Within PBEsol, Rb2GeCl2Br4 (C2/m) (remark: without LO-TO splitting) is found to have a top zone-centre optical mode of 290 cm^-1.

β-AlNi was studied in LDA (remark: without LO-TO splitting), where its top zone-centre optical mode equals 310 cm^-1.

ordered Cd0.75Zn0.25O (Pm) (+3.6% shear, axes [001] and [010]) was studied in PBEsol (remark: without LO-TO splitting), where its top zone-centre optical mode equals 496 cm^-1.

RaSrBr4 (R-3m) (+3% biaxial strain in the (0001) plane, other dimensions held) was studied in r2SCAN (remark: without LO-TO splitting), where its top zone-centre optical mode equals 109 cm^-1.

Within SevenNet-0 (machine-learned potential), AgHI2 (I4/mcm) (remark: without LO-TO splitting) is found to have a top zone-centre optical mode of 423 cm^-1.

Within r2SCAN, KLiTlTaSe4 (I222) (remark: without LO-TO splitting) is found to have a top zone-centre optical mode of 293 cm^-1.

barium nickel oxide (BaNiO3) (P6_3mc) was studied in PBEsol (remark: without LO-TO splitting), where its top zone-centre optical mode equals 641 cm^-1.

Within PBEsol, tungsten cobalt germanide (WCoGe) (P6_3mc) (remark: without LO-TO splitting) is found to have a top zone-centre optical mode of 286 cm^-1.

RuSbS (P21/c) was studied in r2SCAN (remark: without LO-TO splitting), where its top zone-centre optical mode equals 409 cm^-1.

Within PBEsol, BiSrCaAsO6 (R3) (remark: without LO-TO splitting) is found to have a top zone-centre optical mode of 662 cm^-1.

RbAu3Si (R3m) (+1% biaxial strain in the (11-20) plane) was studied in PET-OMat-S (machine-learned potential) (remark: without LO-TO splitting), where its top zone-centre optical mode equals 266 cm^-1.

MgPbAsP (I212121) was studied in PET-OMat-S (machine-learned potential) (remark: without LO-TO splitting), where its top zone-centre optical mode equals 323 cm^-1.

WOI4 (I4/m) was studied in r2SCAN+rVV10 (remark: without LO-TO splitting), where its top zone-centre optical mode equals 473 cm^-1.

δ-WN (+0.75% shear, axes [0001] and [1-100]) was studied in PET-OMat-S (machine-learned potential) (remark: without LO-TO splitting), where its top zone-centre optical mode equals 393 cm^-1.

Within PBEsol, potassium silver iridium chloride (K2AgIrCl6) (P-3m1) (uniaxially strained by -0.5% along [1-100]) (remark: without LO-TO splitting) is found to have a top zone-centre optical mode of 323 cm^-1.

Within PBEsol, sodium mercury sulfide (Na2HgS2) (I4/mmm) (using the Na2HgSe2 cell parameters) (remark: without LO-TO splitting) is found to have a top zone-centre optical mode of 353 cm^-1.

Within HSE06+D3(BJ), RuOI2 (Immm) (remark: without LO-TO splitting) is found to have a top zone-centre optical mode of 790 cm^-1.

Within SevenNet-0+D3(BJ) (machine-learned potential), Cd5Se3Te2 (Imm2) (on the lattice of Hg5Se3Te2) (remark: without LO-TO splitting) is found to have a top zone-centre optical mode of 172 cm^-1.

Within PBEsol, SrBa3Ge2Se8 (Pm) (remark: without LO-TO splitting) is found to have a top zone-centre optical mode of 289 cm^-1.

Within PET-OMAD-S (machine-learned potential), intermetallic NbPt3 (P4/mmm) (remark: without LO-TO splitting) is found to have a top zone-centre optical mode of 233 cm^-1.

Within r2SCAN+D3(BJ), 1T-HfS2 (P-3m1) (at 1 GPa) (remark: without LO-TO splitting) is found to have a top zone-centre optical mode of 345 cm^-1. Measurements on HfS2 (1T, P-3m1) at ambient pressure find a highest zone-centre phonon of 337.4 cm⁻¹ (single crystal, 300 K, Raman scattering).

La2SnTe (R-3m) was studied in HSE06 (remark: without LO-TO splitting), where its top zone-centre optical mode equals 134 cm^-1.

VAg3S2Te2 (Cmm2) was studied in r2SCAN (remark: without LO-TO splitting), where its top zone-centre optical mode equals 411 cm^-1.

Within PBEsol, yttrium scandium sodium oxide (Y2ScNa3O6) (C2/m) (remark: without LO-TO splitting) is found to have a top zone-centre optical mode of 503 cm^-1.

Within PET-OMat-S (machine-learned potential), Ga2MgGeN4 (I-42m) (uniaxial ε_[001] = -1.5%, ε⊥ = 0) (remark: without LO-TO splitting) is found to have a top zone-centre optical mode of 693 cm^-1.

Within HSE06, tin oxide (SnO2) (I4/m) (using the PbO2 cell parameters) (remark: without LO-TO splitting) is found to have a top zone-centre optical mode of 630 cm^-1. In experiments on unstrained SnO2 (rutile (cassiterite), P42/mnm), the highest zone-centre phonon is 773 cm⁻¹ (Raman).

barium platinum zinc germanide (BaPtZnGe2) (I-4m2) was studied in PET-OMAD-S (machine-learned potential) (remark: without LO-TO splitting), where its top zone-centre optical mode equals 197 cm^-1.

Zn2CdPBr3 (Pm) was studied in r2SCAN (remark: without LO-TO splitting), where its top zone-centre optical mode equals 393 cm^-1.

intermetallic Pd2Fe7 (P-31m) was studied in r2SCAN (remark: doubtful: the cells may be in different spin or electronic states, so their differences needn't come from the stated change; without LO-TO splitting), where its top zone-centre optical mode equals 290 cm^-1.

1T-PdSe2 (uniaxially strained by +1% along [0001]) was studied in HSE06 (remark: without LO-TO splitting), where its top zone-centre optical mode equals 249 cm^-1. Experimentally, unstrained PdSe2 (orthorhombic puckered pentagonal layered, Pbca) has a highest zone-centre phonon of 271.5 cm⁻¹ (300 K, Raman).

indium gallium aluminum phosphide (InGaAl2P4) (P-42m) (uniaxially strained by +0.8% along [001]) was studied in PBEsol (remark: without LO-TO splitting), where its top zone-centre optical mode equals 423 cm^-1.

Within r2SCAN, Ag3PS4 (Pmn2_1) (biaxially strained by +1% in the (001) plane) (remark: without LO-TO splitting) is found to have a top zone-centre optical mode of 530 cm^-1.